DFT results

| Crystal | Symmetry | Case | observed | Functional | Remark | Calculated band gap Eg [eV] |
|---|---|---|---|---|---|---|
| trigonal YGaN2 | P3m1 | using the InGaN2 cell parameters | - | revPBE | - | 1.15 |
| CdHg2S3 | Cm | -3% biaxial strain in the (100) plane | - | PBEsol | - | 0.00 |
| orthorhombic GeSiO4 | Cmmm | +2.4% axial strain in the [001] direction | - | PBE0@PBE | - | 5.61 |
| MgZn2Se3 | Imm2 | +1.5% uniaxial strain along [001] | - | r²SCAN | - | 2.26 |
| orthorhombic ZrPtSi4 | Amm2 | - | - | PBE | - | 0.00 |
| Bi2Te2Se | - | freestanding sheet, both in-plane lattice constants changed by -2% | - | HSE06@PBE | - | 1.45 |
| ScAlBN3 | P3m1 | - | - | r2SCAN0 | - | 4.79 |
| rhombohedral Hg4Sb | R-3m | - | - | WC | - | 0.00 |
| orthorhombic Sn2CO6 | C222 | - | - | LDA | - | 2.07 |
| monoclinic MgZn3O4 | Cm | (001)-plane biaxial strain: +3% | MgZn3O4 (alloy, P63mc): band gap 3.83 eV (film, optical absorption) | PBE | - | 1.10 |
| MnP-type nickel monosilicide | Pnma | +1% strain along the [010] axis, no transverse cell relaxation | unstrained NiSi (Pnma): band gap 0 eV (metallic, no gap) | LDA (VWN) | - | 0.00 |
| hexagonal Ge2Sb2Te5 | P-3m1 | +2.4% shear strain between [0001] and [1-100] | unstrained Ge2Sb2Te5 (hexagonal, P-3m1): optical gap 0.5 eV | HSE06@PBE | - | 0.45 |
| Ag2Te | I4/mmm | - | Ag2Te (P21/c): band gap 0.06 eV | HSE06+D3(BJ) | doubtful: the step to a band edge, which was taken from another method's bands, may not hold here | 0.00 |
| orthorhombic In2NP | Pmc2_1 | +1% axial strain in the [100] direction | - | PBEsol | - | 0.00 |
| hafnium lead carbide MAX phase | - | using the Hf2InC cell parameters | - | optB88-vdW | - | 0.00 |
| HfSiO4 | Ima2 | - | HfSiO4 (amorphous): band gap 6.0 eV | HSE06@PBE | - | 6.13 |
| rhombohedral LiCuBi2S6 | R3 | - | - | revPBE | - | 0.00 |
| Sn2VSe6 | - | freestanding sheet, both in-plane lattice constants changed by +3% | - | r²SCAN | - | 0.00 |
| tetragonal CaSrGe2O6 | P4/mmm | - | - | WC | - | 0.00 |
| Ge2N2O | Cmc21 | - | - | r²SCAN | - | 3.09 |
| monoclinic Si3Ge3N8 | Pm | (001)-plane biaxial strain: -2.25% | - | PBE0@PBE | - | 5.74 |
| Cs2Tl2Br3Cl3 | Fmm2 | +1.6% uniaxial strain along [010] | - | r2SCAN0 | - | 2.23 |
| trigonal InAl5N6 | P3m1 | - | - | r2SCAN+D4 | - | 1.87 |
| monoclinic Li2TaNbO6 | C2 | (001) biaxial strain, ε∥ = -2.25%, ε⊥ = 0 | - | HSE06@PBE | - | 5.48 |
| 2H-SiC | P63mc | at 12 GPa, started as wurtzite | SiC (2H, P63mc) at ambient pressure: band gap 3.2 eV | AM05 | - | 2.07 |
| 1T-hafnium diselenide | - | (0001)-plane biaxial strain: -3% | HfSe2 (P-3m1): band gap 1.13 eV (n-type) | PBE0 | doubtful: the step to a band edge, which was taken from another method's bands, may not hold here | 1.06 |
| tetragonal Cu2InGaSe4 | I-4 | - | - | mBJ | - | 0.72 |
| lonsdaleite (C) | P63/mmc | -4.5% biaxial strain in the (10-10) plane | unstrained C (phase not stated): band gap 5.47 eV (300 K) | GW (G0W0@LDA) | - | 4.34 |
| Na3Sb | Pmm2 | - | Na3Sb (hexagonal, Na3As type, P63/mmc): band gap 1.1 eV (n-type) | r²SCAN | - | 0.00 |
| trigonal PbGe7 | P3m1 | - | - | AM05+SOC | - | 0.00 |
| orthorhombic NbReS2Te2 | Pmn2_1 | - | - | LAK | - | 0.00 |
| rhombohedral GeSi5N8 | R-3m | - | - | GFN1-xTB (tight binding) | - | 2.12 |